Calculated properties

Task: estimate the HSEsol result for the (100) surface of Sc5BiSe4 in Immm (7.8 Å film).
Answer: computed energy band gap 0.00 eV

Q: What does PBEsol give for the (11-20) surface of YbAl2Si2 in P-3m1 (4.1 Å film)?
A: The E_vac − E_VBM is 4.12 eV.

Q: What does rVV10 give for substitutional S on the Se site (next to 1 Cr and 2 V) in V3CrSe8 in R-3m, #166 (1/16 substitution)?
A: The cell parameter a is 6.780 Å, the length of lattice vector c is 18.92 Å, the doped-site bond distance d_avg, averaged over the 3 nearest neighbours is 2.338 Å and the ΔV/V (per-atom volumes) is -0.335 %.

Q: What does MACE-MPA-0 (machine-learned potential) give for Sc4O5 in I4/m, #87?
A: The bulk elastic modulus is 122 GPa.

Q: What does PET-MAD-S 1.6 (machine-learned potential) give for Mg3Zn5CdSe9 in P31m, #157?
A: The bulk elastic modulus is 54 GPa.

Q: What does HISS give for Cs2RbMnO4(100) surface in Imm2, #44 (9.4-Å-thick slab)?
A: The E_vac − E_VBM is 5.24 eV.

Task: estimate the LDA result for LaNiSiN(100) surface in P4/nmm, #129 (3.8-Å-thick slab).
Answer: workfunction 3.09 eV

Task: estimate the HSE06 result for Ti2Ni2AlBi in I-42d, #122 (remark: doubtful: it includes the strain energy of another functional's geometry).
Answer: formation energy -0.48 eV/atom

Q: What does AM05 give for Fe2RhAu in I4/mmm, #139 (remark: doubtful: it includes the strain energy of another functional's geometry)?
A: The formation energy is 0.08 eV/atom.

Q: What does OFR2 give for the (110) surface of La3Pt2Si4 in C2/m (7.8 Å film) (remark: doubtful: it includes the strain energy of another functional's geometry)?
A: The γ_surf is 1.31 J m-2.

Task: estimate the rVV10 result for a neutral Te vacancy in Li3HTeO4 in P2_1/m, #11 (simulation box of 36 atoms).
Answer: total spin magnetic moment of the cell 2 μ_B and largest atomic spin magnetic moment 0.775 μ_B

Q: What does PBEsol give for Al2MoO6(100) surface in P4_2/mnm, #136 (4.5-Å-thick slab)?
A: The E_vac − E_VBM is 7.51 eV.

Q: What does LDA give for TiWN(110) surface in I4_1md, #109 (6.0-Å-thick slab)?
A: The near-Fermi-level density of states (DOS, window half-width ≈ 0.2 eV) is 0.863 states/eV per atom.

Task: estimate the MACE-MPA-0 (machine-learned potential) result for Ge3Si in P21/m.
Answer: mean atomic volume 22.7 Å3/atom

Task: estimate the r2SCAN result for chalcopyrite MgGeAs2.
Answer: cell parameter a 5.962 Å and length of lattice vector c 11.09 Å

Q: What does HSE12 give for substitutional As on the C site in Y2CBr2 in R-3m, #166 (1/7 substitution) (remark: doubtful)?
A: The total spin magnetic moment of the cell is 0.500 μ_B and the largest atomic spin magnetic moment is 0.028 μ_B.

Q: What does HSE12s give for MgVO3(010) surface in Cmcm, #63 (5.1-Å-thick slab)?
A: The CBM depth below vacuum is 3.19 eV.

Task: estimate the HSE06 result for substitutional Mn on the Si site in Mn5Si3-type Y5Si3 (1/12 substitution) (remark: doubtful: it includes the strain energy of another functional's geometry).
Answer: energy of substitution 2.97 eV

Task: estimate the HSEsol result for Ta8Rh(100) surface in I4/mmm, #139 (9.7-Å-thick slab).
Answer: near-Fermi-level density of states (DOS, window half-width ≈ 0.2 eV) 0.680 states/eV per atom

Task: estimate the r2SCAN result for ZrVSb(001) surface in I4/mmm, #139 (14.3-Å-thick slab).
Answer: average nearest-neighbor distance 2.803 Å, geometric slab thickness excluding atomic radii 11.36 Å and smallest interatomic separation 2.752 Å

Task: estimate the r2SCAN result for substitutional Au on the vanadium site in VSe in Cmcm, #63 (1/16 substitution) (remark: doubtful: the moment doesn't fit the electron count, so bands are partly filled on this k-mesh).
Answer: total spin magnetic moment of the cell 3.293 μ_B and largest atomic spin magnetic moment 2.539 μ_B

Task: estimate the r2SCAN result for TiCuSb(001) surface in I4/mmm, #139 (13.4-Å-thick slab).
Answer: near-Fermi-level density of states (DOS, window half-width ≈ 0.2 eV) 0.661 states/eV per atom

Q: What does PBEsol give for beta-MoB in Cmcm?
A: The mean atomic volume is 10.2 Å3/atom.
Experiment gives MoB (I41/amd) a volume of 10.23 Å³/atom (diffraction).

Task: estimate the rev-vdW-DF2 result for Ti5NbAl6(001) surface in Immm, #71 (17.8-Å-thick slab).
Answer: workfunction 4.23 eV